[SevenNet-l3i5 (machine-learned potential)] Mn6AuGaC2 in P4/mmm, -0.5% biaxial strain in the (100) plane: strain energy per atom = 0.510 meV atom⁻¹, mean biaxial stress (tension positive) = -1.373 GPa
[DFT-LDA] ordered Hf₀.₅Zr₀.₅SnS₄, nanosheet: directionally averaged hole effective mass (harmonic mean) = 0.345 m0
[SCAN] simple cubic Sn: average volume per atom = 28 Å3/atom; vs experimental value: Sn (I41/amd): volume 27.05 Å³/atom (diffraction)
[DFT (PBEsol)] Mg3NCl3 in Pm-3m: E_form = -1.3 eV atom⁻¹
[PET-OMat-S (machine-learned potential)] Br₂CsIPb in P4/mmm, Pmmm ordering: energy relative to the ordered P4/mmm structure = -0.164 meV atom⁻¹
[HSE06@PBE] CsNaH2O2 in Pm: theoretical energy band gap = 4.2 eV
[PET-OMAD-S (machine-learned potential)] C₈Si₄Ta₃Zr in I-4m2: single-crystal elastic constant C44 = 52.13 GPa
[DFT (PBE)] Ni₂PdPtSi₄ in Pm, biaxial ε∥ = -2%, (001) plane: average volume per atom = 14 Å3/atom
[MACE-MPA-0 (machine-learned potential)] RuCu2Al in Fm-3m: softest optical mode frequency at q = 0 (negative if unstable) = 169.1 cm⁻¹
[GW (G₀W₀@PBE)] Ge₂Hf₂NiPt in P-4m2, under biaxial strain of +2% in the (001) plane, other dimensions fixed: theoretical energy band gap = 0.8 eV
[GLLB-SC] PbSeTeZn in R3m: directionally averaged hole effective mass (harmonic mean) = 0.602 m0
[DFT-LDA] AlCa₂O₆Ta in I4/m, at a pressure of 16 GPa: volumetric strain = -6.747 %
[r2SCAN meta-GGA] HgPPt in P4/nmm, at a pressure of 1.5 GPa: average DOS within approximately ±0.2 eV of the Fermi level = 0.424 states/eV per atom
[SevenNet-l3i5 (machine-learned potential)] AsTe in Fm-3m, biaxial ε∥ = +1%, (001) plane: strain energy per atom = 2.661 meV atom⁻¹, mean biaxial stress (tension positive) = 1.612 GPa
[DFT (PBE)] BaFe2PbO6 in P4/mmm, -0.8% biaxial strain in the (001) plane (remark: doubtful): average DOS within approximately ±0.2 eV of the Fermi level = 0.232 states/eV per atom, spin polarisation near the Fermi level = -13.92 %, strain energy per atom = 1.213 meV atom⁻¹
[MACE-MPA-0+D3(BJ) (machine-learned potential)] ordered SrHf₀.₅Zr₀.₅O₃ in I4/m, biaxial ε∥ = -2%, (110) plane: average volume per atom = 14 Å3/atom